Calculated properties

Calculations on orthorhombic Sr2Au2Ge3 (strontium gold germanide) (space group No. 63) with DFT-r2SCAN yield a volume of 23.0 Å³/atom. With MACE-MPA-0 (machine-learned potential), we obtain for orthorhombic Sr3Co2RhIr3Ge6 (space group No. 22) a volume of 19.2 Å³/atom. With DFT-HSE06, we obtain for monoclinic Hf-Zr-Ni compound Hf3ZrNi6 (space group No. 8) a volume of 15.0 Å³/atom. Calculations on tetragonal LaPdGeN (space group No. 129) with DFT-PBEsol yield a volume of 17.1 Å³/atom. Calculations on trigonal PtSeTe (space group No. 156) with PET-MAD-S 1.6 (machine-learned potential) (remark: doubtful: it relaxed to a cell whose proportions differ from the given one's by over 8%) yield a volume of 24.1 Å³/atom. With HISS, we obtain for orthorhombic Mn-Pd-Pt-Zn compound MnPd2Pt2Zn3 (space group No. 47) a volume of 14.4 Å³/atom. With BEEF-vdW, we obtain for hexagonal Sr-Pd-Ag compound SrPd3Ag2 (space group No. 191) a volume of 20.9 Å³/atom. Calculations on Ba2CuZn (space group R3m) with DFT-r2SCAN yield a volume of 37.8 Å³/atom. With GAM, we obtain for monoclinic MgZn2HgSeTe3 (space group No. 6) a volume of 32.4 Å³/atom. With DFT-r2SCAN, we obtain for tetragonal Zr-Ti-Ru compound ZrTi2Ru3 (space group No. 123) a volume of 15.4 Å³/atom. With PET-OMat-S (machine-learned potential), we obtain for cubic CoPSe (space group No. 198) a volume of 14.6 Å³/atom. With PET-OMat-S (machine-learned potential), we obtain for L12 ZnPt3 (space group No. 221) a volume of 15.1 Å³/atom. When ZnPt3 (Pm-3m) is measured, the volume is 14.75 Å³/atom (diffraction). With DFT-PBEsol, we obtain for hexagonal K-Ag compound KAg2 (space group No. 194) a volume of 23.2 Å³/atom. With PET-MAD-S 1.6 (machine-learned potential), we obtain for rhombohedral Sc-Ag-Zn-Al compound Sc4AgZn2Al (space group No. 166) a volume of 19.2 Å³/atom. Calculations on monoclinic IrInO4 (iridium indium oxide) (space group No. 14) with DFT-PBEsol yield a volume of 11.7 Å³/atom. With r2SCAN+rVV10, we obtain for orthorhombic Ag2SnSSe2 (space group No. 36) a volume of 26.0 Å³/atom. Calculations on rhombohedral CrAlF6 (chromium aluminum fluoride) (space group No. 148) with DFT-HSE06 yield a volume of 11.8 Å³/atom. With DFT-PBEsol, we obtain for tetragonal In2GeTe (space group No. 122) a volume of 32.3 Å³/atom. With PET-OMat-S (machine-learned potential), we obtain for Hf2Nb2C3 (space group C2/m) a volume of 13.6 Å³/atom. Calculations on In4GaAs4Sb (space group I-4m2) with DFT-r2SCAN yield a volume of 28.6 Å³/atom. With DFT-r2SCAN, we obtain for monoclinic In3Ga2N2Sb3 (space group No. 5) a volume of 23.4 Å³/atom. Calculations on TiCo2NiSi2 (space group P21/m) with DFT-r2SCAN yield a volume of 11.7 Å³/atom. With DFT-PBEsol, we obtain for orthorhombic Li12Bi3Sb (lithium bismuth antimonide) (space group No. 44) a volume of 20.2 Å³/atom. With PET-OMat-S (machine-learned potential), we obtain for tetragonal Sr2Pd4P3 (strontium palladium phosphide) (space group No. 119) a volume of 19.3 Å³/atom. Calculations on monoclinic Be2Si2SbAs3 (space group No. 5) with PET-OMat-S (machine-learned potential) yield a volume of 20.7 Å³/atom. Calculations on monoclinic MgMnBi2S4Br2 (space group No. 12) with DFT-r2SCAN (remark: not the ground state) yield a volume of 23.9 Å³/atom. With DFT-HSE06, we obtain for rhombohedral Ru2Te3 (ruthenium telluride) (space group No. 148) a volume of 22.5 Å³/atom. Calculations on tetragonal Ba-Mg-Au-Ga compound BaMgAu2Ga (space group No. 119) with DFT-r2SCAN yield a volume of 24.0 Å³/atom. Calculations on FeCu2Al4 (space group Fmmm) with DFT-r2SCAN yield a volume of 13.7 Å³/atom. With MACE-MPA-0 (machine-learned potential), we obtain for monoclinic MgCd3Zn2Te3Se3 (space group No. 8) a volume of 30.6 Å³/atom. With DFT-HSE06, we obtain for tetragonal Ti-Ni compound TiNi (space group No. 129) a volume of 13.4 Å³/atom. Measurements on TiNi (P21/m) find a volume of 13.69 Å³/atom (diffraction). With DFT-HSE06, we obtain for cubic Hf (space group No. 229) a volume of 22.7 Å³/atom. Experimentally, Hf (P63/mmc) has a volume of 22.35 Å³/atom (diffraction).